| Compound | Space group | Case | Theory | Net moment [μB per atom] | measured |
|---|---|---|---|---|---|
| Cs3CoBr5 | I4/mcm | +2% biaxial strain in the (001) plane, other dimensions held | DFT-PBE | 0.33 | - |
| B1 neodymium monosulfide | - | +2.4% [001] uniaxial strain, lateral dimensions fixed | PBEsol+U | 1.62 | - |
| beta-FeB | Pnma | spins ferromagnetic | DFT-PBEsol | 0.56 | FeB (beta-FeB type, Pnma): saturation moment per atom 0.55 μB (4 K, magnetometry) |
| MnI2 (manganese(II) iodide) | C2/m | under uniaxial strain of +0.8% in the [010] direction | SCAN | 0.00 | - |
| CrSBr | - | sheet | PBE+U | 1.00 | - |
| AgNiGe2O6 | C2/c | - | DFT (r2SCAN) | 0.00 | - |
| MnPtGa | P63/mmc | (0001)-plane biaxial strain: -0.8% | optB86b-vdW | 1.13 | unstrained MnPtGa (P63/mmc): saturation moment per atom 1.1 μB (single crystal, 2 K, SQUID-VSM magnetometry) |
| GaVS2Se2 | P-4m2 | -4.5% biaxial strain parallel to (001), zero out-of-plane strain | PBE+D3(BJ) | 0.16 | - |